Simulation summary

## PtAuSb (C2/m)
r2SCAN results
free-carrier plasma frequency: 5.33 eV
r.m.s. Fermi speed: 8.50 ×10⁵ m/s
ρ·λ: 15.4 ×10⁻¹⁶ Ω m²
lowest Drude plasma frequency: 4.55 eV
largest principal value of ω_p: 6.11 eV
product of resistivity and electron mean free path along the most favourable axis: 12.1 ×10⁻¹⁶ Ω m²

## MgNi3Si6 (R-3m)
r2SCAN results
free-carrier plasma frequency: 5.22 eV
r.m.s. Fermi speed: 8.37 ×10⁵ m/s
ρ·λ: 15.7 ×10⁻¹⁶ Ω m²
lowest Drude plasma frequency: 4.45 eV
largest principal value of ω_p: 5.57 eV
product of resistivity and electron mean free path along the most favourable axis: 14.2 ×10⁻¹⁶ Ω m²

## SrLaRh (P3m1)
r2SCAN+rVV10 results
free-carrier plasma frequency: 2.07 eV
r.m.s. Fermi speed: 3.84 ×10⁵ m/s
ρ·λ: 46.8 ×10⁻¹⁶ Ω m²
lowest Drude plasma frequency: 2.02 eV
largest principal value of ω_p: 2.17 eV
product of resistivity and electron mean free path along the most favourable axis: 39.7 ×10⁻¹⁶ Ω m²

## Zr₆NiGa₂ (No. 189)
r2SCAN results
free-carrier plasma frequency: 3.86 eV
r.m.s. Fermi speed: 3.23 ×10⁵ m/s
ρ·λ: 11.9 ×10⁻¹⁶ Ω m²
lowest Drude plasma frequency: 2.32 eV
largest principal value of ω_p: 5.82 eV
product of resistivity and electron mean free path along the most favourable axis: 5.87 ×10⁻¹⁶ Ω m²

## Y₆ScTe₈ (No. 225)
r2SCAN+rVV10 results
free-carrier plasma frequency: 3.77 eV
r.m.s. Fermi speed: 5.82 ×10⁵ m/s
ρ·λ: 21.7 ×10⁻¹⁶ Ω m²

## Ni₂InAl (No. 194)
r2SCAN results
free-carrier plasma frequency: 5.87 eV
r.m.s. Fermi speed: 6.66 ×10⁵ m/s
ρ·λ: 9.71 ×10⁻¹⁶ Ω m²
lowest Drude plasma frequency: 5.16 eV
largest principal value of ω_p: 6.19 eV
product of resistivity and electron mean free path along the most favourable axis: 9.02 ×10⁻¹⁶ Ω m²

## Ho₄Ni₁₃C₄ (No. 65)
r2SCAN results
free-carrier plasma frequency: 2.05 eV
r.m.s. Fermi speed: 2.02 ×10⁵ m/s
ρ·λ: 26.4 ×10⁻¹⁶ Ω m²
lowest Drude plasma frequency: 1.83 eV
largest principal value of ω_p: 2.15 eV
product of resistivity and electron mean free path along the most favourable axis: 24.2 ×10⁻¹⁶ Ω m²

## LaRu₃Si₇ (No. 167)
r2SCAN results
free-carrier plasma frequency: 2.10 eV
r.m.s. Fermi speed: 2.91 ×10⁵ m/s
ρ·λ: 35.3 ×10⁻¹⁶ Ω m²
lowest Drude plasma frequency: 1.90 eV
largest principal value of ω_p: 2.20 eV
product of resistivity and electron mean free path along the most favourable axis: 31.8 ×10⁻¹⁶ Ω m²

## MgPt2Zn3 (P6/mmm)
r2SCAN results
free-carrier plasma frequency: 5.25 eV
r.m.s. Fermi speed: 7.14 ×10⁵ m/s
ρ·λ: 14.1 ×10⁻¹⁶ Ω m²
lowest Drude plasma frequency: 4.08 eV
largest principal value of ω_p: 7.03 eV
product of resistivity and electron mean free path along the most favourable axis: 9.48 ×10⁻¹⁶ Ω m²

## Y₆Pd₂C (No. 14)
r2SCAN results
free-carrier plasma frequency: 1.63 eV
r.m.s. Fermi speed: 1.60 ×10⁵ m/s
ρ·λ: 32.5 ×10⁻¹⁶ Ω m²
lowest Drude plasma frequency: 1.43 eV
largest principal value of ω_p: 1.83 eV
product of resistivity and electron mean free path along the most favourable axis: 25.2 ×10⁻¹⁶ Ω m²

## Sc₁₁Pd₄Al₉ (No. 65)
r2SCAN results
free-carrier plasma frequency: 2.67 eV
r.m.s. Fermi speed: 3.25 ×10⁵ m/s
ρ·λ: 25.8 ×10⁻¹⁶ Ω m²
lowest Drude plasma frequency: 1.50 eV
largest principal value of ω_p: 3.89 eV
product of resistivity and electron mean free path along the most favourable axis: 14.3 ×10⁻¹⁶ Ω m²

## SrLaAu₄ (No. 71)
r2SCAN results
free-carrier plasma frequency: 4.27 eV
r.m.s. Fermi speed: 5.06 ×10⁵ m/s
ρ·λ: 16.2 ×10⁻¹⁶ Ω m²
lowest Drude plasma frequency: 3.68 eV
largest principal value of ω_p: 4.72 eV
product of resistivity and electron mean free path along the most favourable axis: 13.6 ×10⁻¹⁶ Ω m²

## Y5Ir2Ge (I4/mcm)
r2SCAN results
free-carrier plasma frequency: 2.39 eV
r.m.s. Fermi speed: 2.41 ×10⁵ m/s
ρ·λ: 22.8 ×10⁻¹⁶ Ω m²
lowest Drude plasma frequency: 2.36 eV
largest principal value of ω_p: 2.44 eV
product of resistivity and electron mean free path along the most favourable axis: 20.6 ×10⁻¹⁶ Ω m²

## BaIr₂Ge₂ (No. 70)
r2SCAN results
free-carrier plasma frequency: 2.39 eV
r.m.s. Fermi speed: 3.39 ×10⁵ m/s
ρ·λ: 36.2 ×10⁻¹⁶ Ω m²
lowest Drude plasma frequency: 1.90 eV
largest principal value of ω_p: 2.81 eV
product of resistivity and electron mean free path along the most favourable axis: 29.6 ×10⁻¹⁶ Ω m²

## Hf4CN3 (R-3m)
r2SCAN results
free-carrier plasma frequency: 7.22 eV
r.m.s. Fermi speed: 9.56 ×10⁵ m/s
ρ·λ: 9.53 ×10⁻¹⁶ Ω m²
lowest Drude plasma frequency: 6.31 eV
largest principal value of ω_p: 7.63 eV
product of resistivity and electron mean free path along the most favourable axis: 8.68 ×10⁻¹⁶ Ω m²

## Ca₂Pd₃CuSi₄ (No. 115)
r2SCAN results
free-carrier plasma frequency: 5.47 eV
r.m.s. Fermi speed: 7.02 ×10⁵ m/s
ρ·λ: 12.0 ×10⁻¹⁶ Ω m²
lowest Drude plasma frequency: 4.45 eV
largest principal value of ω_p: 5.92 eV
product of resistivity and electron mean free path along the most favourable axis: 9.85 ×10⁻¹⁶ Ω m²

## Ir (No. 194)
r2SCAN results
free-carrier plasma frequency: 8.92 eV
r.m.s. Fermi speed: 6.80 ×10⁵ m/s
ρ·λ: 4.43 ×10⁻¹⁶ Ω m²
lowest Drude plasma frequency: 8.82 eV
largest principal value of ω_p: 8.97 eV
product of resistivity and electron mean free path along the most favourable axis: 4.16 ×10⁻¹⁶ Ω m²
measured: Ir (Fm-3m): product of resistivity and mean free path = 3.8 10⁻¹⁶ Ω m² (film, 295 K, by Fuchs' model, Fuchs-Sondheimer fit of resistivity against thickness)

## Ca₄AuGa (No. 15)
r2SCAN results
free-carrier plasma frequency: 2.51 eV
r.m.s. Fermi speed: 3.21 ×10⁵ m/s
ρ·λ: 27.7 ×10⁻¹⁶ Ω m²
lowest Drude plasma frequency: 2.21 eV
largest principal value of ω_p: 2.81 eV
product of resistivity and electron mean free path along the most favourable axis: 23.3 ×10⁻¹⁶ Ω m²

## Sc₄AsTe₂S (No. 10)
r2SCAN results
free-carrier plasma frequency: 3.14 eV
r.m.s. Fermi speed: 4.27 ×10⁵ m/s
ρ·λ: 22.5 ×10⁻¹⁶ Ω m²
lowest Drude plasma frequency: 2.04 eV
largest principal value of ω_p: 3.65 eV
product of resistivity and electron mean free path along the most favourable axis: 17.4 ×10⁻¹⁶ Ω m²

## Fe₂IrSi (No. 99)
r2SCAN results
free-carrier plasma frequency: 4.46 eV
r.m.s. Fermi speed: 5.50 ×10⁵ m/s
ρ·λ: 15.4 ×10⁻¹⁶ Ω m²
lowest Drude plasma frequency: 3.64 eV
largest principal value of ω_p: 4.81 eV
product of resistivity and electron mean free path along the most favourable axis: 13.5 ×10⁻¹⁶ Ω m²

## Mn₈O₁₃F₃ (No. 1)
r2SCAN+U results
free-carrier plasma frequency: 0.29 eV
r.m.s. Fermi speed: 0.93 ×10⁵ m/s
ρ·λ: 620 ×10⁻¹⁶ Ω m²
lowest Drude plasma frequency: 0.14 eV
largest principal value of ω_p: 0.38 eV
product of resistivity and electron mean free path along the most favourable axis: 403 ×10⁻¹⁶ Ω m²

## MgPd₁₂Au₃ (No. 123)
r2SCAN results
free-carrier plasma frequency: 5.13 eV
r.m.s. Fermi speed: 3.82 ×10⁵ m/s
ρ·λ: 9.01 ×10⁻¹⁶ Ω m²
lowest Drude plasma frequency: 4.86 eV
largest principal value of ω_p: 5.26 eV
product of resistivity and electron mean free path along the most favourable axis: 8.71 ×10⁻¹⁶ Ω m²

## Sc₄NiPd₃ (No. 123)
r2SCAN results
free-carrier plasma frequency: 6.13 eV
r.m.s. Fermi speed: 6.38 ×10⁵ m/s
ρ·λ: 8.62 ×10⁻¹⁶ Ω m²
lowest Drude plasma frequency: 6.02 eV
largest principal value of ω_p: 6.18 eV
product of resistivity and electron mean free path along the most favourable axis: 8.38 ×10⁻¹⁶ Ω m²

## La₂MgIr₄As₃ (No. 115)
r2SCAN results
free-carrier plasma frequency: 3.01 eV
r.m.s. Fermi speed: 4.33 ×10⁵ m/s
ρ·λ: 24.9 ×10⁻¹⁶ Ω m²
lowest Drude plasma frequency: 2.99 eV
largest principal value of ω_p: 3.02 eV
product of resistivity and electron mean free path along the most favourable axis: 24.5 ×10⁻¹⁶ Ω m²

## BaIr₂Al₃ (No. 63)
r2SCAN results
free-carrier plasma frequency: 3.21 eV
r.m.s. Fermi speed: 4.08 ×10⁵ m/s
ρ·λ: 21.2 ×10⁻¹⁶ Ω m²
lowest Drude plasma frequency: 2.78 eV
largest principal value of ω_p: 3.56 eV
product of resistivity and electron mean free path along the most favourable axis: 17.8 ×10⁻¹⁶ Ω m²

## HfTi₃N₂ (No. 38)
r2SCAN results
free-carrier plasma frequency: 3.76 eV
r.m.s. Fermi speed: 3.96 ×10⁵ m/s
ρ·λ: 14.1 ×10⁻¹⁶ Ω m²
lowest Drude plasma frequency: 2.83 eV
largest principal value of ω_p: 5.05 eV
product of resistivity and electron mean free path along the most favourable axis: 7.74 ×10⁻¹⁶ Ω m²

## Pd2PtCu (Cmcm)
r2SCAN results
free-carrier plasma frequency: 4.68 eV
r.m.s. Fermi speed: 3.11 ×10⁵ m/s
ρ·λ: 8.71 ×10⁻¹⁶ Ω m²
lowest Drude plasma frequency: 4.40 eV
largest principal value of ω_p: 4.87 eV
product of resistivity and electron mean free path along the most favourable axis: 7.40 ×10⁻¹⁶ Ω m²

## Ag₃MnCr₂Se₆ (No. 12)
r2SCAN results
free-carrier plasma frequency: 1.71 eV
r.m.s. Fermi speed: 2.92 ×10⁵ m/s
ρ·λ: 52.8 ×10⁻¹⁶ Ω m²
lowest Drude plasma frequency: 1.39 eV
largest principal value of ω_p: 2.12 eV
product of resistivity and electron mean free path along the most favourable axis: 35.7 ×10⁻¹⁶ Ω m²

## Hf₂MoAl (No. 225)
r2SCAN results
free-carrier plasma frequency: 3.65 eV
r.m.s. Fermi speed: 4.01 ×10⁵ m/s
ρ·λ: 15.9 ×10⁻¹⁶ Ω m²

## ErNiGa₂ (No. 63)
r2SCAN results
free-carrier plasma frequency: 4.07 eV
r.m.s. Fermi speed: 5.37 ×10⁵ m/s
ρ·λ: 16.9 ×10⁻¹⁶ Ω m²
lowest Drude plasma frequency: 3.30 eV
largest principal value of ω_p: 4.89 eV
product of resistivity and electron mean free path along the most favourable axis: 11.8 ×10⁻¹⁶ Ω m²

## Cs₃Ag₂AcF₉ (No. 164)
r2SCAN results
free-carrier plasma frequency: 0.54 eV
r.m.s. Fermi speed: 1.02 ×10⁵ m/s
ρ·λ: 195 ×10⁻¹⁶ Ω m²
lowest Drude plasma frequency: 0.38 eV
largest principal value of ω_p: 0.60 eV
product of resistivity and electron mean free path along the most favourable axis: 167 ×10⁻¹⁶ Ω m²

## LaRhCuGaSn (P4/nmm)
r2SCAN results
free-carrier plasma frequency: 3.36 eV
r.m.s. Fermi speed: 4.53 ×10⁵ m/s
ρ·λ: 21.4 ×10⁻¹⁶ Ω m²
lowest Drude plasma frequency: 2.46 eV
largest principal value of ω_p: 3.73 eV
product of resistivity and electron mean free path along the most favourable axis: 18.0 ×10⁻¹⁶ Ω m²